Computed values

[SevenNet-l3i5 (machine-learned potential)] CdMnSb2S2 (#6): volume per atom = 22.2 Å³ per atom
[rigid-ion Morse (force field)] SnGeO4 (#65), uniaxial strain ∥ [100]: +1.5%: volume per atom = 10.7 Å³ per atom
[DFT-PBE] CdSnO2 (#6): ΔE_f = -1.09 eV atom⁻¹
[DFT-r2SCAN] anatase HfO2: calculated band-gap energy = 4.59 eV; vs observed: HfO2 (phase not stated): band gap 5.68 eV
[DFT-PBE] MoSnNb2S8, 2D sheet, ε = +3.2% along the shortest lattice translation, zero transverse strain: electronic density of states near the Fermi level (within about 0.2 eV) = 0.420 states/eV per atom, E(ε) − E(0) = 7.284 meV per atom, 2D uniaxial stress σ (positive in tension) = 2.231 N/m
[BLYP] In4GaAs3N8 (P3m1) (remark: doubtful: it includes the strain energy of another functional's geometry): ΔE_f = 0.35 eV atom⁻¹
[optB88-vdW] InSb2AlN4 (P3m1): calculated band-gap energy = 0.00 eV
[GFN1-xTB (tight binding)] WNbS4 (#187), under biaxial strain of +4.5% in the (0001) plane, other dimensions fixed: electronic density of states near the Fermi level (within about 0.2 eV) = 0.817 states/eV per atom, E(ε) − E(0) = 38.77 meV per atom, direction-averaged in-plane stress σ_ip (positive for tension) = 7.426 GPa
[DFT-r2SCAN] BaSrTi2O6 (Fm-3m), -1% uniaxial strain along [110]: CBM effective mass = 0.62 mₑ
[HSE06@PBE] MgI2O6 (#143), (0001)-plane biaxial strain: -1.6%: calculated lowest direct bandgap = 4.754 eV
[DFT-PBEsol] BiLi7O6 (#146): calculated band-gap energy = 2.15 eV
[AM05] wurtzite AlSb: elastic modulus C33 = 110.5 GPa, elastic modulus C44 = 23.97 GPa, VRH Poisson's ratio = 0.266, empirical Vickers hardness estimate = 4.442 GPa, isotropic aggregate V_P = 4.709 km s⁻¹, S-wave velocity of the polycrystalline material = 2.659 km s⁻¹; vs observed: AlSb (F-43m): Poisson's ratio 0.26 (polycrystal, 298 K), Knoop hardness 4 GPa, longitudinal speed of sound 4.91 km/s, transverse speed of sound 2.84 km/s
[DFT-PBEsol] InGa2P3 (P3m1), -2% uniaxial strain along [0001]: cell parameter a = 3.966 Å, c-axis lattice parameter = 9.521 Å, D_calc = 4.445 g/cm³, average nearest-neighbor distance = 2.366 Å, min. In–1NN distance = 2.472 Å, first-shell In bond distance (max.) = 2.513 Å
[DFT-HSE06] CuLuO2 (#166), P = 1.5 GPa: calculated lowest direct bandgap = 4.113 eV
[DFT-PBEsol] GaB2N2As (P3m1): ΔE_f = -0.12 eV atom⁻¹
[rev-vdW-DF2] AlSc2BN4 (#8) (remark: doubtful): m_h* (harmonic average over directions) = 1.160 mₑ